Simulation summary

tetragonal La2CoO4 (space group I4/mmm), +2% axial strain in the [100] direction | DFT-PBE (remark: doubtful) | c: 12.78 angstrom | min. O–1NN distance: 1.901 angstrom
hexagonal Pd2Ge (space group P-62m), (10-10) plane strained biaxially by +3% | DFT-PBEsol | c: 3.546 angstrom | calculated density: 10.48 g/cm³ | mean nearest-neighbour distance: 2.499 angstrom | min. Ge–1NN distance: 2.442 angstrom | longest Ge–X distance (X = first-shell neighbor): 2.833 angstrom | lattice strain perpendicular to the (10-10) planes: -3.670 %; vs measured: unstrained Pd2Ge (Fe2P type, P-62m): a = 6.712, c = 3.408 Å, density 10.69 g/cm³ (X-ray density)
CaHfCd6 (space group P4/mmm), +1.6% axial strain in the [100] direction | DFT-PBEsol | c: 4.483 angstrom | calculated density: 8.475 g/cm³ | mean nearest-neighbour distance: 3.031 angstrom | min. Ca–1NN distance: 3.097 angstrom | longest Ca–X distance (X = first-shell neighbor): 3.219 angstrom | ⟨ε_⊥⟩: -0.401 %
InB3N2P2 (space group P-6m2) | rev-vdW-DF2 (remark: doubtful) | c: 13.44 angstrom
ZnSnO2 (space group P4mm) | PBE+D3(BJ) (remark: doubtful) | c: 4.441 angstrom
Ga2CS (space group R3m) | DFT (LDA) | c: 18.15 angstrom | calculated density: 4.823 g/cm³
trivanadium tetrasulfide (space group P63/m), -0.8% axial strain in the [11-20] direction | DFT (r2SCAN) | c: 3.249 angstrom | calculated density: 4.051 g/cm³ | mean nearest-neighbour distance: 2.332 angstrom | min. S–1NN distance: 2.314 angstrom | longest S–X distance (X = first-shell neighbor): 2.529 angstrom | ⟨ε_⊥⟩: 0.203 %; vs measured: unstrained V3S4 (P63/m): a = 9.118, c = 3.304 Å (295 K, diffraction)
Al2GaP2As (space group P3m1), (10-10) plane strained biaxially by -1.5% | DFT-PBE | c: 9.523 angstrom | calculated density: 3.386 g/cm³ | mean nearest-neighbour distance: 2.380 angstrom | min. Ga–1NN distance: 2.364 angstrom | longest Ga–X distance (X = first-shell neighbor): 2.440 angstrom | lattice strain perpendicular to the (10-10) planes: 0.948 %
NaLiNb2O6 (space group R3), -2% biaxial strain in the (11-20) plane | DFT-PBEsol | c: 13.54 angstrom | calculated density: 4.675 g/cm³ | mean nearest-neighbour distance: 1.945 angstrom | min. Nb–1NN distance: 1.868 angstrom | longest Nb–X distance (X = first-shell neighbor): 2.141 angstrom | lattice strain perpendicular to the (11-20) planes: 1.395 %
BaSrTi2O6 (space group P4/mmm), +2.4% biaxial strain in the (100) plane | DFT-PBE | c: 8.164 angstrom | calculated density: 5.285 g/cm³ | mean nearest-neighbour distance: 2.163 angstrom | min. Ti–1NN distance: 1.964 angstrom | longest Ti–X distance (X = first-shell neighbor): 2.091 angstrom | lattice strain perpendicular to the (100) planes: -1.537 %
trimolybdenum phosphide (space group I-42m), -0.8% axial strain in the [100] direction | DFT-PBEsol | c: 4.812 angstrom | calculated density: 9.318 g/cm³ | mean nearest-neighbour distance: 2.449 angstrom | min. Mo–1NN distance: 2.418 angstrom | longest Mo–X distance (X = first-shell neighbor): 3.178 angstrom | ⟨ε_⊥⟩: 0.283 %; vs measured: unstrained Mo3P (tetragonal, I-42m): density 9.07 g/cm³; unstrained Mo3P (α-V3S type, I-42m): a = 9.794, c = 4.827 Å
Sc3GaO6 (space group R3), (11-20) plane strained biaxially by +3% | DFT (r2SCAN) | c: 14.49 angstrom | calculated density: 4.297 g/cm³ | mean nearest-neighbour distance: 2.022 angstrom | min. Sc–1NN distance: 2.041 angstrom | longest Sc–X distance (X = first-shell neighbor): 2.272 angstrom | lattice strain perpendicular to the (11-20) planes: -2.632 %
TiTaCo6 (space group P4/mmm), -3% axial strain in the [100] direction | DFT-PBEsol | c: 7.194 angstrom | calculated density: 10.76 g/cm³ | mean nearest-neighbour distance: 2.482 angstrom | min. Ta–1NN distance: 2.501 angstrom | longest Ta–X distance (X = first-shell neighbor): 2.567 angstrom | ⟨ε_⊥⟩: 1.110 %
tetragonal LaVO4 (space group I41/amd), +2% biaxial strain in the (100) plane | DFT (r2SCAN) | c: 6.680 angstrom | calculated density: 4.495 g/cm³ | mean nearest-neighbour distance: 1.843 angstrom | min. La–1NN distance: 2.443 angstrom | longest La–X distance (X = first-shell neighbor): 2.609 angstrom | lattice strain perpendicular to the (100) planes: -1.149 %; vs measured: unstrained LaVO4 (I41/amd): a = 7.457, c = 6.548 Å (powder)
LuYAl2O6 (space group R32), (10-10) plane strained biaxially by +0.5% | DFT-PBEsol | c: 12.62 angstrom
BaFeCoAs2 (space group I-4m2), (100) plane strained biaxially by -2.4% | DFT-PBE | c: 12.60 angstrom | calculated density: 6.955 g/cm³ | mean nearest-neighbour distance: 2.508 angstrom | min. As–1NN distance: 2.296 angstrom | longest As–X distance (X = first-shell neighbor): 2.331 angstrom | lattice strain perpendicular to the (100) planes: 1.531 %
rhombohedral silver bismuth diselenide (space group R-3m), (11-20) plane strained biaxially by -1.2% | DFT-PBE | c: 19.62 angstrom | calculated density: 7.898 g/cm³ | mean nearest-neighbour distance: 2.866 angstrom | min. Bi–1NN distance: 2.970 angstrom | longest Bi–X distance (X = first-shell neighbor): 2.983 angstrom | lattice strain perpendicular to the (11-20) planes: 1.212 %; vs measured: unstrained AgBiSe2 (R-3m): a = 4.165, c = 19.793 Å (diffraction); unstrained AgBiSe2 (room-temperature phase, hexagonal, P-3m1): density 7.94 g/cm³ (298 K, X-ray)
alpha-LiGaO2 (space group R-3m), -1.2% uniaxial strain along [11-20] | DFT-PBEsol | c: 14.46 angstrom | calculated density: 5.127 g/cm³ | mean nearest-neighbour distance: 2.026 angstrom | min. O–1NN distance: 1.994 angstrom | longest O–X distance (X = first-shell neighbor): 2.155 angstrom | ⟨ε_⊥⟩: 0.285 %; vs measured: unstrained LiGaO2 (R-3m): a = 2.911, c = 14.466 Å (powder); unstrained LiGaO2 (orthorhombic, class 2mm, Pna21): density 4.19 g/cm³
high quartz (silicon(IV) oxide), (10-10) plane strained biaxially by +1.5% | DFT-PBEsol | c: 5.646 angstrom | calculated density: 2.371 g/cm³ | mean nearest-neighbour distance: 1.622 angstrom | min. O–1NN distance: 1.620 angstrom | longest O–X distance (X = first-shell neighbor): 1.626 angstrom | lattice strain perpendicular to the (10-10) planes: -1.572 %; vs measured: unstrained SiO2 (β-quartz, P6222): a = 5.01, c = 5.446 Å, density 2.53 g/cm³ (high-temperature form)
Fe6CoPt (space group P4/mmm), (100) plane strained biaxially by +0.8% | DFT-PBEsol | c: 5.804 angstrom | calculated density: 10.29 g/cm³ | mean nearest-neighbour distance: 2.456 angstrom | min. Pt–1NN distance: 2.528 angstrom | longest Pt–X distance (X = first-shell neighbor): 2.546 angstrom | lattice strain perpendicular to the (100) planes: -0.649 %
Mg3ZnO4 (space group R-3m), -1% axial strain in the [11-20] direction | DFT-PBE | c: 29.61 angstrom | calculated density: 4.327 g/cm³ | mean nearest-neighbour distance: 2.119 angstrom | min. Zn–1NN distance: 2.151 angstrom | longest Zn–X distance (X = first-shell neighbor): 2.180 angstrom | ⟨ε_⊥⟩: 0.228 %
In2GaAlO6 (space group R3), (10-10) plane strained biaxially by +3% | DFT-PBEsol | c: 14.16 angstrom | calculated density: 6.232 g/cm³ | mean nearest-neighbour distance: 1.987 angstrom | min. Al–1NN distance: 1.919 angstrom | longest Al–X distance (X = first-shell neighbor): 2.012 angstrom | lattice strain perpendicular to the (10-10) planes: -2.389 %
HgZnSSe (space group P3m1) | DFT-PBE (remark: doubtful) | c: 20.64 angstrom
K2CdSiSe4 (space group I-4), +1% axial strain in the [110] direction | DFT-PBE | c: 8.802 angstrom | calculated density: 3.561 g/cm³ | mean nearest-neighbour distance: 2.616 angstrom | min. Se–1NN distance: 2.303 angstrom | longest Se–X distance (X = first-shell neighbor): 2.305 angstrom | ⟨ε_⊥⟩: -0.524 %